rhombohedral RbIrCl₆ (space group No. 148)
functional: r2SCAN+rVV10
site magnetic moment (max.): 0.78 μB
volume magnetization μ0M: 0.00 T
ferromagnetic stabilization energy relative to the lowest competing magnetic order: -8.8 meV per magnetic atom

cubic Rb₂MnCl₆ (space group No. 225)
functional: r2SCAN+U+rVV10
calculated E_gap: 1.11 eV

tetragonal La₂WN₂ (space group No. 129)
functional: r2SCAN
incompressibility: 143 GPa

orthorhombic Rb₃CuO₃ (space group No. 63)
functional: r2SCAN
remark: the magnetic order is undecided
total magnetic moment per atom: 0.00 Bohr magnetons per atom

GdRh2Pb (space group Fm-3m)
functional: r2SCAN
site magnetic moment (max.): 7.02 μB
volume magnetization μ0M: 1.20 T
unsigned degree of spin polarisation at EF: 29 %
ferromagnetic stabilization energy relative to the lowest competing magnetic order: 4 meV per magnetic atom

tetragonal silicon(IV) oxide (space group No. 140)
functional: r2SCAN+rVV10
volume per atom: 12.3 A^3/atom
expt.: SiO2 (P3221): volume 12.56 Å³/atom (298 K, diffraction)

orthorhombic Ca₂Rh₅B₄ (space group No. 69)
functional: r2SCAN
D_calc: 7.07 g cm⁻³
formation energy ΔEcp relative to the most competing phases: 4 meV atom⁻¹
total density of states (TDOS) at EF: 0.38 per eV per atom

monoclinic Ba₃Ga₂Al₂O₉ (space group No. 5)
functional: r2SCAN
total magnetic moment per atom: 0.00 Bohr magnetons per atom

RhVO4 (space group P-421m)
functional: r2SCAN
D_calc: 5.99 g cm⁻³
formation energy ΔEcp relative to the most competing phases: -25 meV atom⁻¹
cohesive energy Ec: 5.42 eV atom⁻¹

tetragonal MgPdSi (space group No. 129)
functional: r2SCAN
D_calc: 5.15 g cm⁻³
formation energy ΔEcp relative to the most competing phases: 118 meV atom⁻¹
cohesive energy Ec: 3.94 eV atom⁻¹
total density of states (TDOS) at EF: 0.43 per eV per atom

monoclinic LaFeAs₂ (space group No. 11)
functional: r2SCAN
volume per atom: 21.1 A^3/atom

monoclinic Cs₃CoO₃I (space group No. 11)
functional: r2SCAN+U+rVV10
formation energy from the elements: -1.42 eV atom⁻¹

Co2As2O7 (space group P-31m)
functional: r2SCAN+U
volume per atom: 13.6 A^3/atom
expt.: Co2As2O7 (P-1): volume 11.81 Å³/atom (295 K, diffraction)

double perovskite Ba₂FeReO₆
functional: r2SCAN
formation energy from the elements: -2.41 eV atom⁻¹

trigonal BaGeTeO₆ (space group No. 149)
functional: HSE06
calculated direct band gap: 5.19 eV

trigonal Mg₂ZnN₂ (space group No. 164)
functional: r2SCANh
volume per atom: 11.2 A^3/atom

monoclinic RbMnCl₄ (space group No. 8)
functional: r2SCAN+U
total magnetic moment per atom: 0.67 Bohr magnetons per atom

tetragonal RaGe₂ (space group No. 141)
functional: r2SCAN
D_calc: 6.78 g cm⁻³
formation energy ΔEcp relative to the most competing phases: 100 meV atom⁻¹
cohesive energy Ec: 3.52 eV atom⁻¹
total density of states (TDOS) at EF: 0.35 per eV per atom

tetragonal ordered Cs₀.₅Na₀.₅MnAs (space group No. 129)
functional: r2SCAN
formation energy from the elements: -0.66 eV atom⁻¹

UTcC2 (space group Pnma)
functional: r2SCAN
formation energy from the elements: -0.27 eV atom⁻¹

tetragonal ErScIr₄Si₄ (space group No. 99)
functional: PBE
D_calc: 11.09 g cm⁻³
formation energy ΔEcp relative to the most competing phases: 24 meV atom⁻¹
total density of states (TDOS) at EF: 0.46 per eV per atom

rhombohedral ammonium chloride (space group No. 160)
functional: PBE
volume per atom: 12.8 A^3/atom

hexagonal CaCo₂MnO₆ (space group No. 176)
functional: r2SCAN
site magnetic moment (max.): 2.54 μB
volume magnetization μ0M: 0.31 T
ferromagnetic stabilization energy relative to the lowest competing magnetic order: 0.0 meV per magnetic atom

TmMg9 (space group P4/m)
functional: r2SCAN
remark: 4f moments left out
total magnetic moment per atom: 0.00 Bohr magnetons per atom

orthorhombic Cs₃AuGe₄ (space group No. 59)
functional: r2SCAN+rVV10
shear modulus G: 10 GPa
Young's modulus E: 26 GPa

tetragonal FeInCrF₆ (space group No. 119)
functional: r2SCAN+U
site magnetic moment (max.): 3.47 μB
volume magnetization μ0M: 0.63 T
ferromagnetic stabilization energy relative to the lowest competing magnetic order: 4 meV per magnetic atom

tetragonal KMgBi (space group No. 129)
functional: a fit to the RPA's screening (on r2SCAN's bands)
screening wave vector: 1.06 Å⁻¹

tetragonal K₃CuS₂ (space group No. 132)
functional: HSEsol
calculated direct band gap: 2.97 eV
D_calc: 2.32 g cm⁻³
formation energy ΔEcp relative to the most competing phases: 100 meV atom⁻¹

orthorhombic Ni₄ZnIn (space group No. 38)
functional: r2SCAN
formation energy from the elements: -0.08 eV atom⁻¹

hexagonal SrAuP (space group No. 194)
functional: HSE06
D_calc: 7.55 g cm⁻³
formation energy ΔEcp relative to the most competing phases: -115 meV atom⁻¹

orthorhombic IrPSe (space group No. 29)
functional: DD-r2SCANH with spin-orbit coupling
calculated E_gap: 1.86 eV

Fe2Ga9 (space group I4/mmm)
functional: PBE
formation energy from the elements: 0.00 eV atom⁻¹